Computed values

Formula & Space group & Case & Method & Remark & Result & measured \\
\hline
K3NbO8 & I-42m & +2% biaxial strain in the (110) plane, other dimensions held & PBEsol & - & calculated band gap 2.80 eV & - \\
MnAg2NaF6 & P2_1/c, monoclinic & - & PBE+U & - & net moment 0.40 μB/atom & - \\
Ni3PtSi4 & R3, rhombohedral & at 3 GPa & LDA & - & volume 11.7 Å³/atom & - \\
LuF3 & P-3m1, trigonal & +2.4% biaxial strain in the (0001) plane & PBE & - & mean electron mass 0.52 m_e & - \\
Au5Pd3 & I4/mmm, tetragonal & - & PBE & - & density of states within about 0.2 eV of the Fermi level 0.438 states/eV per atom & - \\
α-quartz SiO2 & P3_121, trigonal & - & PBEsol & - & bulk modulus 39 GPa & bulk modulus = 36 GPa (quartz, 298 K) \\
ZnHgSTe & R3m, rhombohedral & - & PBE & - & volume 28.0 Å³/atom & - \\
Ga2SbI & P-6m2 & - & LDA & - & volume 31.2 Å³/atom & - \\
AsSbSe2Te & R3m, rhombohedral & - & MACE-MPA-0+D3(BJ) (machine-learned potential) & - & lowest optical phonon at the zone centre (negative if imaginary) 65.81 cm⁻¹ & - \\
Sn2VSrSi2 & Amm2, orthorhombic & on the lattice of SrTiSn2Si2 & PBEsol & - & mean distance to the nearest neighbour 2.730 Å; mean distance from the V site to its 7 nearest neighbours 2.975 Å & - \\
Cd2SSe & R-3m & on the lattice of Hg2SSe & PBE & doubtful & density of states within about 0.2 eV of the Fermi level 0.114 states/eV per atom & - \\
Ge2SbAsTe5 & P3m1, trigonal & -1.5% biaxial strain in the (0001) plane & HSE06@PBE & - & calculated band gap 0.31 eV & - \\
Al2GaScLu4O12 & R3, rhombohedral & +2.4% uniaxial strain along [1-100], other dimensions held & PBE & doubtful: it includes the strain energy of another functional's geometry & energy relative to the unstrained cell -4.807 meV/atom & - \\
MoCrN2 & Pmm2, orthorhombic & -1.5% biaxial strain in the (001) plane, other dimensions held & PBE & - & density of states within about 0.2 eV of the Fermi level 0.620 states/eV per atom; mean Fermi velocity 3.493 10⁵ m/s; energy relative to the unstrained cell 12.31 meV/atom; mean in-plane stress, positive in tension -14.55 GPa & - \\
2H delafossite InAgO2 & - & - & PBE & - & calculated band gap 0.36 eV & InAgO2 (3-layer polytype, R-3m): band gap = 2.1 eV (powder, diffuse reflectance) \\
GaAuNi2Sr & P4/nmm, tetragonal & - & PBE & - & largest spin moment on one atom 0.000 μB & - \\
vacancy-ordered double perovskite WCs2Cl6 & Fm-3m, cubic & - & PBE & - & Poisson's ratio (Hill average) 0.295; longitudinal speed of sound in a polycrystal 2.558 km/s; transverse speed of sound in a polycrystal 1.380 km/s; elastic Debye temperature 147.8 K & - \\
SnGeN2 & Ima2 & - & PBEsol & - & hole mass (harmonic mean over directions) 0.629 m_e & - \\
Ti2GeO6 & C222, orthorhombic & +2.4% uniaxial strain along [100] & PBEsol & - & energy relative to the unstrained cell 1.655 meV/atom; uniaxial stress, positive in tension 1.269 GPa & - \\
MgPbS2 & Pmmn & - & PET-MAD-S 1.6 (machine-learned potential) & - & energy of formation -1.14 eV/atom & - \\
HfPdSi & Pnma & at 15 GPa & r²SCAN+rVV10 & without LO-TO splitting & top optical phonon 412 cm-1 & - \\
Pt & Fm-3m, cubic & - & WC & - & density of states within about 0.2 eV of the Fermi level 1.759 states/eV per atom; mean Fermi velocity 4.391 10⁵ m/s & - \\
ordered Mg0.5Zn0.5O & R3m, rhombohedral & +2.4% uniaxial strain along [11-20] & LDA & - & energy relative to the unstrained cell 2.372 meV/atom; uniaxial stress, positive in tension 2.672 GPa & - \\
PtPdSi & P-62m, hexagonal & - & PBE & - & energy of formation -0.71 eV/atom & - \\